Simulation summary

NaSr2AsO (P4/mmm) | SevenNet-l3i5+D3(BJ) (machine-learned potential) | mean atomic volume: 22 Å³/atom
tetragonal Al2CTe (I-42d, no. 122) | r2SCAN meta-GGA | mean atomic volume: 19 Å³/atom
Cd3Hg2Zn3S8 (P3m1), at 1.5 GPa | HSE06 hybrid DFT | mean atomic volume: 23 Å³/atom
orthorhombic MgPd5 (Cmmm, no. 65), at a pressure of 3 GPa | EAM (force field) | mean atomic volume: 15 Å³/atom
Fr2KBr3 (P-3m1) | r2SCAN+D3(BJ) | mean atomic volume: 45 Å³/atom
tetragonal As2BaHf2 (I4/mmm, no. 139) | DFT-LDA | mean atomic volume: 24 Å³/atom
tetragonal BeCl4Cu2 (I-42m, no. 121), at a pressure of 16 GPa | GFN1-xTB (tight binding) (remark: doubtful: it relaxed to a cell whose proportions differ from the given one's by over 8%) | mean atomic volume: 15 Å³/atom
TeO3 (R-3c) | PET-OMat-S (machine-learned potential) | mean atomic volume: 12 Å³/atom [expt.: volume 11.27 Å³/atom (diffraction)]
tetragonal Mg2SeTe (I-42d, no. 122) | r2SCAN meta-GGA | mean atomic volume: 30 Å³/atom
monoclinic Al2As2CdO2Zn (P2_1, no. 4) | DFT-LDA | mean atomic volume: 17 Å³/atom
tetragonal BaPdZn3 (I4mm, no. 107) | DFT (PBEsol) | mean atomic volume: 21 Å³/atom
cubic Ba (Im-3m, no. 229), (001)-plane biaxial strain: -3% | DFT-LDA | mean atomic volume: 53 Å³/atom [expt.: unstrained Ba (Im-3m): volume 62.50 Å³/atom (5 K, diffraction)]
cubic Ni4YbZn (F-43m, no. 216) | HSEsol (remark: doubtful) | mean atomic volume: 13 Å³/atom
tetragonal Ge3LuPt (I4mm, no. 107) | DFT-LDA | mean atomic volume: 18 Å³/atom
orthorhombic LaMg2O2Sc3Zr2 (Fmmm, no. 69) | DFT (PBEsol) | mean atomic volume: 19 Å³/atom
HfTi2 (P6/mmm) | r2SCAN+SOC | mean atomic volume: 19 Å³/atom
CoO2Pt delafossite, (0001)-plane biaxial strain: +1.2% | DFT (PBEsol) | mean atomic volume: 10 Å³/atom
cubic Cu3N (Pm-3m, no. 221), (110)-plane biaxial strain: +2.4% | HSE06 hybrid DFT | mean atomic volume: 14 Å³/atom [expt.: unstrained Cu3N (Pm-3m): volume 13.87 Å³/atom (diffraction)]
tetragonal MgN2Sc4Ti2Zn (I4/mmm, no. 139) | HSE06 hybrid DFT | mean atomic volume: 16 Å³/atom
monoclinic Ba2Nb2O7 (C2/m, no. 12), at a pressure of 4 GPa | DFT-LDA (remark: doubtful: it relaxed to a cell whose proportions differ from the given one's by over 8%) | mean atomic volume: 15 Å³/atom
half-Heusler GeNiZr, (001)-plane biaxial strain: +1.5% | HSE06 hybrid DFT | mean atomic volume: 17 Å³/atom
monoclinic Nb2O7Sn2 (C2/m, no. 12) | r2SCAN meta-GGA | mean atomic volume: 14 Å³/atom
monoclinic In2Li2Se3Te (C2, no. 5) | DFT-LDA | mean atomic volume: 26 Å³/atom
monoclinic Pt3S2Se4 (Cm, no. 8) | BEEF-vdW (remark: doubtful: it relaxed to a cell whose proportions differ from the given one's by over 8%) | mean atomic volume: 23 Å³/atom
rhombohedral Pb3SSnTe3 (R3m, no. 160), +2% axial strain in the [0001] direction | PET-OMAD-S (machine-learned potential) | mean atomic volume: 31 Å³/atom
cubic antiperovskite CMgNi3 | SevenNet-0 (machine-learned potential) | mean atomic volume: 11 Å³/atom
triclinic Nb8TaW (P-1, no. 2) | DFT (PBEsol) | mean atomic volume: 17 Å³/atom
cubic IrMg2Ni (Fm-3m, no. 225) | DFT-LDA | mean atomic volume: 14 Å³/atom
cubic CuGaIrPd (F-43m, no. 216), (001)-plane biaxial strain: +2% | r2SCAN meta-GGA | mean atomic volume: 14 Å³/atom
pseudocubic Si3P4 (P-43m) | DFT-LDA | mean atomic volume: 18 Å³/atom
orthorhombic Ag3PS4 (Pmn2_1, no. 31), (100)-plane biaxial strain: -0.5% | r2SCAN meta-GGA | mean atomic volume: 21 Å³/atom [expt.: unstrained Ag3PS4 (Pmn21): volume 21.32 Å³/atom (diffraction)]
trigonal Ge2SnZr3 (P3m1, no. 156) | r2SCAN meta-GGA | mean atomic volume: 24 Å³/atom